Calculated properties

rhombohedral AsCa4In4Sb3 [R3m] by PBEsol → formation energy -0.57 eV/atom
monoclinic GeN4Si2 [P21/m], (010) slab, t_film = 4.4 Å by HSE06@PBE → computed band gap 1.91 eV
orthorhombic HfO4Zr [Pmmn], (010) slab, t_film = 3.6 Å by RPBE (remark: doubtful: it includes the strain energy of another functional's geometry) → surface energy 0.61 J/m2
monoclinic C5Si4Sn [Cm] by MACE-MPA-0 (machine-learned potential) → volume 11.6 Å³/atom
MgCd3Se2Te2 [P3m1], (11-20) surface, 9.0 Å film by PBE → mean distance to the nearest neighbour 2.672 Å, distance between the film's outermost nuclei 7.594 Å, shortest distance between two atoms 2.515 Å
C2HfSi, (11-20)-oriented film, ~10 Å thick, indexed on the ordered crystal's axes, outermost Hf replaced by Ta by PBEsol → density of states within about 0.2 eV of the Fermi level 0.228 states/eV per atom
BCT-OZn, (100) slab, t_film = 5.6 Å by PBE → ionization energy 5.20 eV; vs experiment: OZn (P63mc): ionisation energy 7.82 eV (photothreshold)
rhombohedral As2PbSe2Te2 [R-3m], free-standing 2D crystal, 1 monolayer by LDA (remark: doubtful: it includes the strain energy of another functional's geometry) → formation energy -0.11 eV/atom
K2S [Fm-3m], (111) surface, 8.5 Å film by HSE06@PBE → computed band gap 2.90 eV
S-phase Al2CuMg, (001) slab, t_film = 3.5 Å by PBEsol → mean distance to the nearest neighbour 2.519 Å, distance between the film's outermost nuclei 2.610 Å, shortest distance between two atoms 2.481 Å
monoclinic Mo5Ti [P2/m], (100) slab, t_film = 8.2 Å by PBEsol → work function 3.93 eV
cubic S3SeZn4 [P-43m] by WC (remark: doubtful: it includes the strain energy of another functional's geometry) → formation energy -0.77 eV/atom
monoclinic Al2C3Zr5 [C2/m], v_C (q = 0) center (site 1 of 2), 30-atom cell, chemical potentials of the pure elements by r2SCAN → formation energy 2.92 eV
hcp Au [P63/mmc], (0001) surface, 17.0 Å film by PET-MAD-S 1.6 (machine-learned potential) → surface energy 0.73 J/m2; vs experiment: Au (Fm-3m): mean surface energy 1.4 J/m² (solid-vapor)
tetragonal Co3FeNi3Pt [P4mm], with -1.5% equibiaxial strain applied parallel to (001) by r2SCAN → density of states within about 0.4 eV of the Fermi level 0.834 states/eV per atom, spin polarisation near the Fermi level -64.06 %, largest spin moment on one atom 3.027 μB
rock-salt NTh [Fm-3m] by r2SCAN → volume 17.3 Å³/atom; vs experiment: volume 17.01 Å³/atom (diffraction)
trigonal Cd3S2Se [P3m1], I_Se center (site 2 of 2), substitution level 1/6 by PBEsol → lattice constant a 4.216 Å, lattice constant c 20.70 Å, mean distance from the doped site to its 4 nearest neighbours 2.987 Å, change in volume per atom 2.430 %
diamond-cubic Ge by LDA (remark: doubtful) → density of states within about 0.2 eV of the Fermi level 0.018 states/eV per atom
Cd2Mg3ZnO6 [Cm] by RPBE → mean electron effective mass 0.24 m_e
Ag, (0001)-oriented film, about 14 Å thick, with titanium in place of the outermost silver by PBE → work function 4.38 eV
trigonal Mo2S3Se [P3m1], Se_i (q = 0) center, 24-atom cell, chemical potentials of the pure elements by PET-OMat-S+D3(BJ) (machine-learned potential) → formation energy 3.02 eV
orthorhombic CdMg2O4Zn [Pmm2], v_O (q = 0) center (site 1 of 4), 32-atom cell, chemical potentials of the pure elements by LDA (remark: doubtful: it includes the strain energy of another functional's geometry) → formation energy 5.32 eV
monoclinic AgAuTe4 [P2/c], Se_Te center (3-fold site), substitution level 1/16 by SevenNet-l3i5 (machine-learned potential) → substitution energy -0.01 eV
TaMnFe4 [P63mc], Hf substituting for Ta, 25% Hf by revPBE → density of states within about 0.4 eV of the Fermi level 0.974 states/eV per atom, spin polarisation near the Fermi level 4.03 %, net spin moment of the cell 37.84 μB, largest spin moment on one atom 3.238 μB